Calculated properties

When Li$_{2}$GaRhTi$_{2}$O$_{8}$ [P4$_{3}$2$_{1}$2, No. 96] is calculated with DFT (r2SCAN), the formation energy is -2.47 eV/atom.
When intermetallic Pd$_{5}$AuSn$_{2}$ [Immm, No. 71] is calculated with DFT (r2SCAN), the bulk modulus is 155 GPa.
When double perovskite Ba$_{2}$ScSbO$_{6}$ is calculated with DFT (r2SCAN) (remark: without LO-TO splitting), the highest zone-center phonon is 748 cm-1.
We ran r2SCAN+rVV10 on MoPo$_{2}$O$_{7}$ [Pmn2$_{1}$, No. 31] and found that its formation energy is -1.50 eV/atom.
When Co$_{2}$TeO$_{6}$ [P-31m, No. 162] is calculated with r2SCAN+U, the energy of a vacancy of O in a face is 0.22 eV.
We ran DFT (r2SCAN) on scandium zirconium arsenide (Sc$_{3}$ZrAs$_{4}$) [Pm-3m, No. 221] and found that its density is 5.36 g/cm³, its energy above competing phases is 3 meV/atom, its cohesive energy is 5.18 eV/atom and its states at Fermi level is 0.23 per eV per atom.
Experimentally, BaLu2Se4 (Pnma) has a density of 6.97 g/cm³ (CaFe2O4 type, X-ray). When barium lutetium selenide (BaLu$_{2}$Se$_{4}$) [Pnma, No. 62] is calculated with DFT (r2SCAN), the density is 6.81 g/cm³, the energy above competing phases is -58 meV/atom and the cohesive energy is 5.20 eV/atom.
We ran DFT (r2SCAN) on titanium niobium platinum boride (Ti$_{5}$Nb$_{4}$Pt$_{6}$B$_{18}$) [P-3m1, No. 164] and found that its volume is 10.3 Å³/atom.
When HfGeSe$_{3}$ [R-3, No. 148] is calculated with DD-RSH-CAM with spin-orbit coupling, the calculated excess of the least direct gap over the band gap by DD-RSH-CAM is 0.48 eV.
When intermetallic NiPb [P4/nmm, No. 129] is calculated with DFT (r2SCAN), the density is 10.61 g/cm³, the energy above competing phases is 78 meV/atom, the cohesive energy is 3.66 eV/atom and the states at Fermi level is 0.64 per eV per atom.
When ZnReSiO2N2 [P-4m2] is calculated with DFT (r2SCAN), the density is 8.07 g/cm³, the energy above competing phases is 188 meV/atom and the cohesive energy is 5.34 eV/atom.
When the (001) facet of intermetallic Sc$_{2}$Sn$_{3}$Bi [I4$_{1}$/amd, No. 141] is calculated with DFT (r2SCAN), the surface energy is 0.61 J/m2.
When palladium lead germanide (Pd$_{5}$Pb$_{2}$Ge) [Pbam, No. 55] is calculated with DFT (r2SCAN), the volume is 17.7 Å³/atom.
When yttrium manganese sulfide (Y$_{4}$MnS$_{7}$) [Cm, No. 8] is calculated with DFT (r2SCAN), the formation energy is -2.16 eV/atom.
We ran DFT (r2SCAN) on TcIn22Sc8MgS48(0001) surface [R3] and found that its surface energy is 0.28 J/m2.
We ran DFT (r2SCAN) on chromium selenide (Cr$_{11}$Se$_{18}$) [P2/m, No. 10] and found that its bulk modulus is 44 GPa.
When CsHf4O7N [C2/c] is calculated with DFT-PBEsol, the magnetic moment is 0.00 μB/atom.
When TlBa2TaNb2O10 [Cmcm] is calculated with DFT (r2SCAN), the mean surface energy of the equilibrium shape is 0.44 J/m², the share of the equilibrium shape on its main form of face is 69 %, the flatness of the equilibrium shape is 3.97, the sphericity of the equilibrium shape is 0.66 and the formation energy of a 5 nm particle is -2.876 eV per atom.
When tantalum vanadium boride (TaVB$_{2}$) [Cmcm, No. 63] is calculated with DFT-PBEsol, the calculated band gap is 0.00 eV.
When the hydrogen interstitial in indium selenide (InSe$_{3}$) [P1, No. 1] is calculated with r2SCAN+rVV10, against HSE06's band edges, the defect's deepest level, from the nearer band edge is 0.68 eV, the defect's donor level, below the conduction-band bottom is 0.68 eV, the defect's acceptor level, above the valence-band top is 0.76 eV and the formation energy of interstitial H⁺ at the valence-band top is 0.58 eV.
We ran DFT (r2SCAN) on Mg$_{12}$TeS$_{11}$ [P2/m, No. 10] and found that its formation energy is -1.59 eV/atom.
We ran DFT (r2SCAN) on CsTa8Si2Te8 [P422] and found that its volume is 28.4 Å³/atom.
When intermetallic Fe$_{4}$GaBi [P-62m, No. 189] is calculated with DFT (r2SCAN), the volume is 16.6 Å³/atom.
We ran DFT (r2SCAN) on intermetallic CoNi$_{2}$Cu$_{4}$ [R-3m, No. 166] and found that its bulk modulus is 187 GPa.
When the (11-20) facet of barium oxide (BaO) [P6$_{3}$/mmc, No. 194] is calculated with DFT (r2SCAN), the surface energy is 0.44 J/m2.
We ran DFT-PBEsol on hafnium zirconium lead boride (Hf$_{2}$ZrPbB$_{5}$) [P-6m2, No. 187] and found that its magnetic moment is 0.00 μB/atom.
We ran r2SCAN+rVV10 on magnesium zinc beryllium selenide (MgZnBe$_{2}$Se$_{4}$) [Pc, No. 7] and found that its volume is 20.4 Å³/atom.
When strontium zirconium oxide (Sr$_{4}$Zr$_{3}$O$_{10}$) [Pbca, No. 61] is calculated with DFT (r2SCAN), the formation energy is -3.52 eV/atom.
We ran DFT (r2SCAN) on the (101) facet of cadmium niobium oxide (Cd$_{2}$Nb$_{2}$O$_{7}$) [I-42d, No. 122] (remark: may be polar) and found that its surface energy is 1.11 J/m2.
We ran an estimate of Ce³⁺'s light (PBEsol ΔSCF and a learned potential's force constants) on CaGeF$_{6}$ [R-3, No. 148] and found that its estimated Stokes shift of Ce³⁺ is 0.13 eV and its estimated width of each of Ce³⁺'s two emission bands at 300 K is 152 meV.
We ran r2SCAN+rVV10 on CsSbTe$_{2}$ [R3m, No. 160] and found that its volume is 38.9 Å³/atom.
We ran r2SCAN+rVV10 on Cs$_{2}$WO(O$_{2}$)F$_{4}$ [Cmc2$_{1}$, No. 36] and found that its bulk modulus is 16 GPa.